| formula | symmetry | case | theory | remark | result | observed |
|---|---|---|---|---|---|---|
| Ni4Pd8PtCo3 | R3m, no. 160 | at a pressure of 16 GPa | GGA-PBEsol | - | calculated band gap Eg 0.00 eV | - |
| InSrRbP2 | P-4m2, no. 115 | - | PET-MAD-S 1.6 (machine-learned potential) | - | stiffness matrix element C44 3.47 GPa | - |
| Mo3WS4Te4 | Pm, no. 6 | -1.5% equibiaxial strain in (001) | HSE06@PBE | - | calculated band gap Eg 1.09 eV | - |
| Al2Sc5LaO12 | Cm, no. 8 | - | SevenNet-0 (machine-learned potential) | - | volume per atom 11.9 A^3/atom | - |
| zinc-blende gallium arsenide | F-43m, no. 216 | -1.5% equibiaxial strain in (001) | HSE06@PBE | - | calculated min. direct gap 1.325 eV | unstrained GaAs (zincblende, F-43m): band gap 1.42 eV (297 K, earlier measurement quoted from literature) |
| β-tungsten carbide | - | -1.5% equibiaxial strain in (110) | rev-vdW-DF2 | - | calculated band gap Eg 0.00 eV | unstrained WC (cubic, Fm-3m): band gap 0 eV (a metal, no gap) |
| Al3AsSb2 | P3m1, no. 156 | biaxially strained by +3% in the (11-20) plane, cell otherwise fixed | DFT-LDA | - | calculated band gap Eg 0.23 eV | - |
| witherite (BaCO3) | Pnma | - | GGA-PBEsol | doubtful | directional harmonic mean hole mass ⟨1/mh*⟩⁻¹ 3.215 m_e | - |